Computed values

PBE run on orthorhombic K2Ta2P3Cl3 [Amm2, no. 38] finished: volume = 23.3 Å³/atom
PBEsol run on hexagonal Hf2N2S [P6_3/mmc, no. 194] finished: volume = 13.9 Å³/atom
PBEsol run on orthorhombic ordered W0.6Mo0.4Si2 [Fmmm, no. 69], uniaxially strained by +1.5% along [100] finished: volume = 13.5 Å³/atom
PBE run on 2H-copper indium oxide [P6_3/mmc, no. 194] finished: volume = 14.1 Å³/atom; vs measured: CuInO2 (R-3m): volume = 13.60 Å³/atom (diffraction)
PET-OMat-S (machine-learned potential) run on orthorhombic FePtPdNi [Pmmm, no. 47], ε_biax = -1.2% in the (100) plane finished: volume = 13.4 Å³/atom
MACE-MPA-0 (machine-learned potential) run on Sr2InVO6 [P4/mmm] finished: volume = 13.3 Å³/atom
LDA run on rhombohedral TaHf4C2N3 [R-3m, no. 166], ε_biax = +1.6% in the (0001) plane finished: volume = 11.5 Å³/atom
EAM (force field) run on orthorhombic TiTa [Cmmm, no. 65], ε_biax = -0.5% in the (010) plane finished: volume = 17.8 Å³/atom
LDA run on cubic indium(I) oxide [Pn-3m, no. 224] finished: volume = 20.5 Å³/atom
PET-OMat-S (machine-learned potential) run on monoclinic ordered Zr0.5Ti0.5Si [P2_1/m, no. 11] finished: volume = 16.4 Å³/atom
PBE run on rhombohedral PbSnSTe [R3m, no. 160] finished: volume = 30.0 Å³/atom
PBE run on rhombohedral ordered PbS0.5Se0.5 [R-3m, no. 166] finished: volume = 28.5 Å³/atom
PBEsol run on 2H-gallium(III) phosphide finished: volume = 20.1 Å³/atom; vs measured: GaP (F-43m): volume = 20.24 Å³/atom (diffraction)
PET-OMat-S (machine-learned potential) run on tetragonal CeAlSn [I4_1md, no. 109] finished: volume = 25.9 Å³/atom
PBEsol run on η-AuSn4 [Ccce, no. 68] finished: volume = 24.8 Å³/atom; vs measured: AuSn4 (Aea2): volume = 24.84 Å³/atom (diffraction)
PBE run on rhombohedral BeHg2Mg2Te5 [R3m, no. 160] finished: volume = 33.1 Å³/atom